Experimentally, BrSSb (Pnma) has a band gap of 2.2 eV (single crystal, photoconductivity spectrum). At the DFT-HSE06 level, BrSSb (Pnma) shows a theoretical band gap E_g of 2.39 eV.
At the HSE06 with spin-orbit coupling level, Hf2GaSb3 (P-4m2) shows a theoretical band gap E_g of 0.00 eV.
At the DFT-HSE06 level, Ba8O17Sb4 (Cm) shows a theoretical band gap E_g of 3.08 eV.
According to DFT-HSE06, Bi14O24S (Cm) has a theoretical band gap E_g of 3.89 eV.
At the DFT-HSE06 level, BaO6Sb2 (P-31m) shows a theoretical band gap E_g of 4.83 eV.
According to DFT-HSE06, AsBiOSr4 (I4mm) has a theoretical band gap E_g of 1.66 eV.
At the DFT-r2SCAN level, Cd3Li2O4 (C2/m) shows a theoretical band gap E_g of 0.77 eV.
At the DD-r²SCANH level, H2S (Pbcm) shows a theoretical band gap E_g of 7.37 eV.
According to DFT-HSE06, HgAs2O6 (P-31m) has a theoretical band gap E_g of 2.60 eV.
According to DFT-HSE06, ErNbN2 (P63/mmc) (remark: 4f levels left out) has a theoretical band gap E_g of 0.48 eV.
Experiment gives Hg0.2Cd0.8Te (alloy, F-43m) a band gap of 1.05 eV (300 K, optical transmission). At the DFT-HSE06 level, ordered Hg0.2Cd0.8Te (R3m) shows a theoretical band gap E_g of 1.03 eV.
According to DFT-HSE06, Cl2HoI (C2/m) (remark: 4f levels left out) has a theoretical band gap E_g of 4.46 eV.